[HSE06] NiCa2N2 (space group C2/m), uniaxially strained by -0.5% along [010]: V/N = 15 Å³ per atom [measured: unstrained NiCa2N2 (I4/mmm): volume = 15.56 Å³/atom (297 K, diffraction)]
[PBEsol] Pt3RuNi4 (space group Pmm2): V/N = 13 Å³ per atom
[r²SCAN] Sn8AuPt3 (space group R-3), P = 6 GPa: V/N = 23 Å³ per atom
[HSE06] VZrSb (space group I4/mmm): V/N = 19 Å³ per atom
[PBEsol] ScAgCu2F8 (space group I-4), +3.6% biaxial strain in the (001) plane: V/N = 12 Å³ per atom
[LDA] KAg3F6 (space group Cmmm): V/N = 15 Å³ per atom
[r2SCAN+D3(BJ)] C5H4N2O2 (space group P21/m), -2% uniaxial strain along [010]: V/N = 9 Å³ per atom [measured: unstrained C5H4N2O2 (P21/m): volume = 10.17 Å³/atom (293 K, diffraction)]
[PET-OMat-S (machine-learned potential)] MnHg4Se4Te (space group I-4): V/N = 31 Å³ per atom
[r²SCAN] B2 InPd, +1.5% (111) biaxial strain: V/N = 18 Å³ per atom
[r²SCAN] AlNi4Ca4 (space group C2/m), +0.75% (010) biaxial strain: V/N = 21 Å³ per atom
[PBEsol] CdSr3O4 (space group Pm-3m): V/N = 16 Å³ per atom
[GFN1-xTB (tight binding)] BAl3P4 (space group Amm2): V/N = 19 Å³ per atom